Calculated properties

Rb2InH5 (space group P4/mmm, No. 123) was studied in hybrid DFT (HSE06), where its computed bandgap equals 2.3 eV.
Within DFT (r2SCAN), UH2O4 (space group Cmce, No. 64) (ε_biax = +1% in the (100) plane) (remark: without LO-TO splitting) is found to have a highest phonon wavenumber at q = 0 (without LO–TO splitting) of 3552 cm⁻¹.
Within hybrid DFT (HSE06), Mg2HfZrRh2Ga2 (space group P-4m2, No. 115) (P-4m2 chemical order, 67% hetero-pairs) (remark: doubtful: it includes the strain energy of another functional's geometry) is found to have a total energy with respect to the P-4m2 configuration with 100% unlike-atom pairs of 55.39 meV per atom.
Within MS-B86bl, LuCoGe3 (space group I4mm, No. 107) is found to have an enthalpy of formation of -0.5 eV atom⁻¹.
Ca2GeS3 (space group C2/c, No. 15) was studied in DFT-PBEsol, where its enthalpy of formation equals -1.5 eV atom⁻¹.
Within MS2, Hf3S2Se2Te2 (space group P3m1) is found to have a N(E) within ~0.2 eV of EF of 0.215 states/eV per atom.
Within DFT (r2SCAN), LaRhPdSbAs (space group P4/nmm, No. 129) (ε_biax = -1.5% in the (001) plane) is found to have a total energy per atom referenced to zero strain of 5.594 meV per atom and an avg. in-plane stress (+ = tension) of -2.766 GPa.
Sb2Ga2P3As (space group P3m1, No. 156) was studied in DFT (r2SCAN), where its D_calc equals 4.308 g/cc, its mean nearest-neighbour distance equals 2.475 Å, its lattice parameter along the a axis equals 3.846 Å, its unit cell dimension c equals 16.57 Å and its mean Sb-site bond distance (CN = 4) equals 2.886 Å.
MnIr3Al2 (space group P-3m1, No. 164) (AFM ↑↓↑↓) was studied in N12, where its total magnetic moment per atom equals 0.0 μB per atom.
Within DFT-PBEsol, CuCoSnS4 (space group Imma, No. 74) is found to have a B0 of 99 GPa.
Within PET-OMat-S (machine-learned potential), tetragonal TlInTe2 (space group I4/mcm) (-3% biaxial strain in the (100) plane) is found to have a cell volume per atom of 34 Å³/atom. As measured, unstrained TlInTe2 (I4/mcm) has a volume of 32.28 Å³/atom (diffraction).
Within DFT-PBEsol, Nb5Mn4Ru (space group P4/mmm, No. 123) is found to have a cell volume per atom of 14 Å³/atom.
NbNiSi3 (space group Cmmm, No. 65) was studied in vdW-DF3-opt2, where its cell volume per atom equals 14 Å³/atom.
BeCdSeTe (space group P-4m2, No. 115) was studied in DFT (r2SCAN), where its cell volume per atom equals 25 Å³/atom.
Ti3Fe4Ga (space group P4/mmm) (+4.5% biaxial strain in the (001) plane) was studied in DFT-PBEsol, where its N(E) within ~0.2 eV of EF equals 0.766 states/eV per atom, its total energy per atom referenced to zero strain equals 59.00 meV per atom and its avg. in-plane stress (+ = tension) equals 16.46 GPa.
Within DFT (r2SCAN), Y2Au2ZnHg2 (space group P1, No. 1) is found to have a cell volume per atom of 22 Å³/atom.